Computed values

Compound	Symmetry	System	Method	Remark	Calculated energy gap [eV]	lab value
Sr4Al6O11Te	Cm, No. 8	-	HSE06	-	3.71	-
Ba2GeS3F2	Pnma, No. 62	-	DD-r2SCANH with spin-orbit coupling	-	4.71	-
VNiSb	P63/mmc, No. 194	spin-unpolarized	r2SCAN	-	0.00	-
SrSiF6	R-3, No. 148	-	HSE06	-	9.91	-
Cs2PtP2	Cmcm	-	HSE06	-	1.66	-
TmHg4Tl3	Im-3m	-	r2SCAN	4f levels left out	0.00	-
RaSrHf2O6	Cmcm, No. 63	-	GW (G0W0@r2SCAN)	-	5.95	-
NaCuSe	P4/nmm, No. 129	-	HSE06	-	1.22	-
K3VO(CO3)(O2)2	Cm, No. 8	-	HSE06	-	4.17	-
Li4Mg2ON2	P3m1, No. 156	-	HSE06	-	2.15	-
chalcopyrite CdSnAs2	-	-	HSE06	-	0.28	band gap = 0.26 eV (chalcopyrite)
Sr2NbO3N	Imm2	-	r2SCAN+rVV10	-	2.07	-
Ba2PtTe	Fm-3m	-	HSE06	-	1.49	-
Mg2SnO4	R3m, No. 160	-	HSE06	-	2.74	-
LiGaH4	Cmcm, No. 63	-	G0W0 with spin-orbit coupling	-	6.87	-
SiP	Fm-3m, No. 225	-	PBEsol	-	0.00	SiP (Cmc21): band gap = 1.71 eV
CsCl-type MgAg	-	-	r2SCAN	-	0.00	band gap = 0 eV (metallic, no gap)
Ca4YO(BO3)3	Cm, No. 8	-	HSE06	-	6.25	-
Ag2SeO4	Fddd, No. 70	-	HSE06	-	2.39	-
RaPbO3	Pm-3m	-	r2SCAN+rVV10	-	0.00	-
AgCuSe	Cmcm, No. 63	-	HSE06	-	0.96	-
NbS2ICl	P-1, No. 2	-	HSE06	-	2.27	-
Bi2SiO5	Aem2, No. 39	-	HSE06	-	3.70	-
NaICl4	I4/mcm, No. 140	-	HSE06	-	3.21	-